1. V<sub>4</sub>FeGe<sub>3</sub> (C2/c), Os<sub>Fe</sub> center, 1/4 substitution: DFT-r2SCAN (remark: doubtful: the cells may be in different spin or electronic states, so their differences needn't come from the stated change) spin polarisation near the Fermi level 0.03 %, net spin moment of the cell 8.945 μB
2. Mn4Co3Ni (I4/mmm), (100) surface, 6.0 Å film: HSE12 (remark: doubtful) spin polarisation near the Fermi level -7.97 %
3. SrMoF<sub>6</sub> (I4/m): DFT-PBEsol spin polarisation near the Fermi level 100 %, largest spin moment on one atom 1.649 μB
4. pentavanadium octasulfide (C2/m): DFT-r2SCAN spin polarisation near the Fermi level 69.69 %, largest spin moment on one atom 1.929 μB; vs lab value: ordered moment 1.5 μB (for V, neutron diffraction)
5. Zr3VTe8 (R-3m), sheet, 1 layer: r2SCAN+D3(BJ) (remark: doubtful: the cells may be in different spin or electronic states, so their differences needn't come from the stated change) spin polarisation near the Fermi level 64.36 %, largest spin moment on one atom 1.984 μB
6. tetragonal Fe2 P2 U1 (P4/nmm): AM05 spin polarisation near the Fermi level 20.91 %, largest spin moment on one atom 0.393 μB
7. CrFeIr<sub>2</sub> (Pmm2), Ir<sub>Cr</sub><sup>0</sup> center, calculated in a cell of 32 atoms: DFT-r2SCAN (remark: doubtful) spin polarisation near the Fermi level -2.79 %, net spin moment of the cell 10.05 μB, largest spin moment on one atom 2.764 μB
8. WOI<sub>3</sub> (P4<sub>2</sub>/mnm), Cu<sub>i</sub><sup>0</sup> center, calculated in a cell of 40 atoms: r2SCAN+rVV10 (remark: doubtful: the run may have ended in a false, metastable or unconverged electronic or spin state) spin polarisation near the Fermi level 23.20 %, net spin moment of the cell 4.949 μB
9. MgSn<sub>2</sub> (R32), Mn<sub>Mg</sub> center, 1/8 substitution: BEEF-vdW spin polarisation near the Fermi level -3.29 %, net spin moment of the cell 3.506 μB, largest spin moment on one atom 3.603 μB
10. VSiSb (P4/nmm), (100) facet, 5.3 Å thick film: DFT-r2SCAN spin polarisation near the Fermi level -64.30 %, largest spin moment on one atom 1.909 μB
11. L12 Ni<sub>3</sub>Sn (Pm-3m), vanadium on the nickel site, 1/24 substitution: HSEsol spin polarisation near the Fermi level 15.50 %, largest spin moment on one atom 1.802 μB
12. MnPdTe<sub>4</sub>, (010)-oriented film, approximately 8 Å in thickness, {11-20}-oriented in the parent hexagonal frame, nickel in place of the outermost manganese: DFT-r2SCAN spin polarisation near the Fermi level 1.09 %, largest spin moment on one atom 3.323 μB